First-principles data

Within HISS, NaGeSb (P63mc) is found to have an average volume per atom of 28 Å³/atom.
CaY2InS (P4/mmm, no. 123) was studied in HSE06, where its average volume per atom equals 28 Å³/atom.
Within r²SCAN, Al3GaC2O2 (Fmm2, no. 42) is found to have an average volume per atom of 11 Å³/atom.
BaAg2Si2 (I4/mmm, no. 139) was studied in HISS, where its average volume per atom equals 22 Å³/atom.
Ti2MoPd (P4/mmm, no. 123) was studied in PBEsol, where its average volume per atom equals 15 Å³/atom.
KCu3SSe (P3m1) was studied in PET-OMAD-S (machine-learned potential), where its average volume per atom equals 24 Å³/atom.
Within TM, PdGa (Pm-3m, no. 221) is found to have an average volume per atom of 14 Å³/atom. Experiment gives PdGa (P213) a volume of 14.68 Å³/atom (295 K, diffraction).
Within LDA, AuPd2In (P4/mmm, no. 123) is found to have an average volume per atom of 16 Å³/atom.
Within HISS, ScZrN2 (P4/mmm) (-0.5% uniaxial strain along [110]) is found to have an average volume per atom of 11 Å³/atom.
RbNaZn2P2 (P-3m1, no. 164) was studied in HSE06, where its average volume per atom equals 23 Å³/atom.
Within HSE06+D3, CClF3 (Cmc21, no. 36) is found to have an average volume per atom of 17 Å³/atom.
Within r²SCAN, Mg2GeO4 (I-42m) is found to have an average volume per atom of 13 Å³/atom. As measured, Mg2GeO4 (Fd-3m) has a volume of 10.01 Å³/atom (diffraction).
Within PBEsol, Pd3PtGe4 (Pm, no. 6) is found to have an average volume per atom of 16 Å³/atom.
Within PET-OMat-S (machine-learned potential), MnFe2Ni (I4/mmm, no. 139) ((001) biaxial strain, ε = -1%) is found to have an average volume per atom of 11 Å³/atom.
Within LDA, Sn5Ge4Si (Imm2, no. 44) is found to have an average volume per atom of 28 Å³/atom.
AgNi7 (P4/mmm, no. 123) was studied in EAM (force field), where its average volume per atom equals 12 Å³/atom.
ZnTl2 (I4/mcm, no. 140) was studied in LDA, where its average volume per atom equals 23 Å³/atom.
Within HSE06, SrCuSeF (P4/nmm, no. 129) is found to have an average volume per atom of 18 Å³/atom. When it is measured, the volume is 18.25 Å³/atom (diffraction).
Within PBE0-1/3, MgZn4STe4 (I-4, no. 82) is found to have an average volume per atom of 28 Å³/atom.
Within HSE06, NiPt2Pd (P4/mmm) is found to have an average volume per atom of 14 Å³/atom.
Within SOGGA, EuGe2-type BaSi2 ((10-10) biaxial strain, ε = -1.5%) is found to have an average volume per atom of 23 Å³/atom. Experimentally, unstrained BaSi2 (P-3m1) has a volume of 25.20 Å³/atom (diffraction).
VW (Cmmm, no. 65) was studied in SevenNet-0 (machine-learned potential), where its average volume per atom equals 15 Å³/atom.
Within SevenNet-l3i5 (machine-learned potential), anti-CdI2-type Ti2O (P-3m1) (-2% uniaxial strain along [1-100]) is found to have an average volume per atom of 12 Å³/atom.
NaBC (P63/mmc, no. 194) was studied in r²SCAN+D3(BJ), where its average volume per atom equals 9 Å³/atom.